[PBEsol] C2ErTa (space group R-3m): cell volume per atom = 12 Å³/atom
[PBE] hexagonal close-packed iridium: cell volume per atom = 15 Å³/atom [lab value: Ir (Fm-3m): volume = 14.15 Å³/atom (diffraction)]
[PBEsol] Ba3S5Sn (space group I4/mcm), (001)-plane biaxial strain: +1%: cell volume per atom = 28 Å³/atom
[PET-OMat-S (machine-learned potential)] AsGaInN (space group P3m1): cell volume per atom = 20 Å³/atom